First-principles data

formula  space group  case  lab value  theory  remark  result
CoAl4Cu3  P3m1  -  -  PBEsol+DMFT  -  calculated band gap 0.00 eV
HfTe  P-6m2  -  -  DFT-r2SCAN  -  energy of formation -0.77 eV per atom
ordered In₀.₃₇₅Ga₀.₆₂₅P₀.₈₇₅Sb₀.₁₂₅  No. 6  -  -  PET-OMat-S (machine-learned potential)  without LO-TO splitting  top optical phonon 360 cm⁻¹
ScCsSe₂O₈  No. 164  -  -  DFT-PBEsol  -  volume 18.8 Å³ per atom
FePt6Ni  P4/mmm  -  -  optB88-vdW  -  density of states within about 0.4 eV of the Fermi level 1.252 states/eV per atom; spin polarisation near the Fermi level -15.57 %; largest spin moment on one atom 3.188 μB
Ge₇Si₂C  No. 160  -  -  DFT-r2SCAN  -  energy of formation 0.28 eV per atom
Ca₂LaInS₄  No. 10  biaxially strained by -1.2% in the (001) plane  -  DFT-PBEsol  -  volume 24.2 Å³ per atom
KAgZnO₂  No. 12  -  -  DFT-r2SCAN  -  density 5.225 g/cm³; mean distance to the nearest neighbour 2.120 Å; lattice constant a 11.85 Å; lattice constant b 3.257 Å; lattice constant c 8.848 Å; β of the conventional cell 114.6 °
ZrIrSi  No. 189  -  ZrIrSi (Pnma): band gap 0 eV (a metal, no gap)  DFT (LDA)  -  calculated band gap 0.00 eV
Rh₃ReAs₄  No. 6  -  -  AM05  -  energy of formation -0.28 eV per atom
GaN (gallium mononitride)  No. 136  -  GaN (P63mc): electron mass 0.22 m_e (300 K, experimental literature value)  DFT-PBEsol  -  mean electron mass 0.18 electron masses
ordered SnSe₀.₅Te₀.₅  No. 31  +0.8% [100] uniaxial strain  -  r2SCAN+rVV10  -  longest distance from Sn to its first shell of neighbours 2.965 Å; mean transverse strain -0.323 %
ordered PbGe₀.₇₅Sn₀.₂₅  No. 38  1 GPa  -  DFT-HSE06  -  calculated band gap 0.00 eV
3R-copper indium oxide  -  applied [0001]–[112̄0] shear of +1.12%  -  r2SCAN+rVV10  -  calculated smallest direct gap 1.200 eV
TaV₂Ge₂  No. 127  -1% [100] uniaxial strain  -  MACE-MPA-0 (machine-learned potential)  -  volume 14.7 Å³ per atom
CmPt2  Fd-3m  at 12 GPa  -  DFT-PBEsol  without LO-TO splitting  top optical phonon 263 cm⁻¹
NpSn3  P4/mmm  -  -  HISS  -  net moment 0.00 μB per atom
SrPd₂SnP  No. 107  (001) plane strained biaxially by +2.4%, remaining dimensions unchanged  -  PBEsol+DMFT  -  largest lasting moment of a d shell in the paramagnet 0.000 μB; largest instantaneous moment of a d shell 0.677 μB; mass enhancement of the quasiparticles 1.012
InGaSTe  Ima2  at 1.5 GPa  -  DFT-HSE06  -  calculated band gap 0.70 eV
RbHg₂AlTe₄  No. 23  -  -  DSH  -  calculated band gap 2.15 eV
Pb₂Lu₂O₅  No. 123  lattice parameters set to Ba₂Lu₂O₅ values  -  HISS+SOC  -  calculated band gap 1.40 eV
SrCuTeF  No. 129  -  -  DFT-HSE06  -  calculated smallest direct gap 2.615 eV
C₆H₁₈B₃Cl₆N₃Ge₃  No. 161  lattice parameters set to C₆H₁₈B₃Cl₆N₃Si₃ values  -  HSE06+D3(BJ)  -  calculated band gap 6.12 eV
CdGa₂O₄ (cadmium gallium oxide)  No. 160  -  -  SevenNet-0 (machine-learned potential)  -  volume 12.0 Å³ per atom
SrLa₂S₂F₄  No. 139  -  -  DFT-r2SCAN  -  elastic constant C13 65.55 GPa; elastic constant C33 139.2 GPa; elastic constant C44 49.36 GPa; Poisson's ratio (Hill average) 0.280; longitudinal speed of sound in a polycrystal 5.495 km/s; transverse speed of sound in a polycrystal 3.038 km/s
LaRh₂O₆  No. 162  biaxially strained by +2.4% in the (101̄0) plane  -  DFT-PBEsol  -  density of states within about 0.2 eV of the Fermi level 0.535 states/eV per atom; spin polarisation near the Fermi level -5.24 %; largest spin moment on one atom 0.750 μB; energy relative to the unstrained cell 6.978 meV/atom; mean in-plane stress, positive in tension 3.820 GPa
Hf2VSe4Te2  C2/m  -  -  DFT (LDA)  -  density of states within about 0.2 eV of the Fermi level 0.601 states/eV per atom; spin polarisation near the Fermi level 72.04 %; largest spin moment on one atom 1.605 μB
Na2SrMnP2O8  P-3m1  on the lattice of Na2BaMnP2O8  -  HLE16  -  mean electron mass 3.39 electron masses
ordered Ti₀.₀₆₂₅Zr₀.₉₃₇₅  No. 221  -  -  PET-OMat-S (machine-learned potential)  -  lowest optical phonon at the zone centre (negative if imaginary) -95.80 cm⁻¹
Pb2Bi2Se5  P-3m1  on the lattice of Pb2Bi2S5  -  DFT-HSE06  -  calculated band gap 0.00 eV
ordered InP₀.₄As₀.₄Sb₀.₂  No. 5  -  -  DFT-PBEsol  -  energy of formation -0.16 eV per atom
Ba₂CdS₃  No. 62  -  -  BLYP  -  energy of formation -1.91 eV per atom